First-principles data

[r2SCAN+SOC] Fe4CoSiB2 (space group I4/mcm): Fe orbital magnetic moment (spin quantization axis along c) = 0.052 Bohr magnetons, Si orbital magnetic moment (spin quantization axis along c) = -0.002 Bohr magnetons, B orbital magnetic moment (spin quantization axis along c) = -0.002 Bohr magnetons, local orbital moment on Fe for spin quantisation along the a axis = 0.049 Bohr magnetons
[HSE06+SOC] Bi4As2S3 (space group P-3m1): Seebeck tensor component S_aa at 900 K without doping = 12 μV K⁻¹
[r2SCAN+SOC] IrSrO4 (space group Cmc2_1): m_orb(Ir) for M ∥ b = -0.052 Bohr magnetons, local orbital moment on Ir for spin quantisation along the a axis = -0.013 Bohr magnetons
[r2SCAN+SOC] MnNi5 (space group Cm): orbital moment of Mn with magnetisation in the [−0.32 0 1] direction = 0.015 Bohr magnetons, m_orb(Mn) for M ∥ b = 0.019 Bohr magnetons
[HSE06] cubic antiperovskite BiCa3N, point defect C_Bi: (+/0) thermodynamic transition level above the valence band edge = 0.01 eV, (+/0) thermodynamic transition level below the conduction band edge = 1.04 eV, (0/-) thermodynamic transition level above the valence band edge = 0.30 eV, (0/-) thermodynamic transition level below the conduction band edge = 0.75 eV
[r²SCAN] Zn8Au2Pd (space group Imm2): electric field gradient (EFG) V_zz at gold nuclei = 11.9 ×10²¹ V/m², (V_xx − V_yy)/V_zz at the Au site = 0.98
[r²SCAN] Ba2MgAu (space group Amm2): electric field gradient (EFG) V_zz at gold nuclei = 12.1 ×10²¹ V/m², (V_xx − V_yy)/V_zz at the Au site = 0.82
[HSE06] FeCl6 (space group P-1): largest unsigned sphere-projected magnetic moment among iron sites = 4.07 Bohr magnetons, largest unsigned sphere-projected magnetic moment among chlorine sites = 0.17 Bohr magnetons
[HSE06+SOC] Re2BiO6 (space group C2/c), n-type carriers: thermopower S with 1e+18 carriers/cm³ at 300 K = -13 μV K⁻¹, thermopower S with 1e+19 carriers/cm³ at 300 K = -13 μV K⁻¹, thermopower S with 1e+21 carriers/cm³ at 300 K = -8 μV K⁻¹
[r2SCAN0] B11 AgTi: E_f = -0.01 eV atom⁻¹ [observed: formation enthalpy -3.199 kJ/mol (powder, direct synthesis calorimetry)]
[r2SCAN+rVV10] TlAu2Ba6I3 (space group C2/m), recoil-free γ-ray resonance absorption by gold-197: quadrupole splitting (QS) at the Au site = -0.68 mm/s, electric field gradient (EFG) V_zz at gold nuclei = -5.90 ×10²¹ V/m², (V_xx − V_yy)/V_zz at the Au site = 0.72
[r2SCAN+rVV10 with HSE06 band edges] VO(PO4) (space group P4/n), N on O's site, site 2c at 0.25 0.25 0.75: unpaired-electron count n_unp at a net charge of 0 = 1, unpaired-electron count n_unp at a net charge of -1 = 0.00
[r²SCAN] ZnAuMg2 (space group P2_1/m), recoil-free γ-ray resonance absorption by gold-197: quadrupole splitting (QS) at the Au site = 2.27 mm/s, electric field gradient (EFG) V_zz at gold nuclei = 20.8 ×10²¹ V/m², (V_xx − V_yy)/V_zz at the Au site = 0.42
[r²SCAN] MnCu2AgSe4 (space group I-42m): square root of the per-axis mean-square displacement (MSD) of Ag at 298 K = 0.185 Å, square root of the per-axis mean-square displacement (MSD) of Cu at 298 K = 0.159 Å, square root of the per-axis mean-square displacement (MSD) of Mn at 298 K = 0.139 Å, square root of the per-axis mean-square displacement (MSD) of Se at 298 K = 0.145 Å
[r²SCAN] glassy Zr41Ti34Ni25 (remark: a learned potential made the glass; the density missed its lab check): mean coordination by solid-angle shells = 12.320, mean bond length by solid-angle shells = 2.936 Å
[r2SCAN+SOC] Mn2CaF6 (space group P4_2/mnm): Mn orbital magnetic moment (spin quantization axis along c) = 0.002 Bohr magnetons, local orbital moment on Mn for spin quantisation along the a axis = 0.002 Bohr magnetons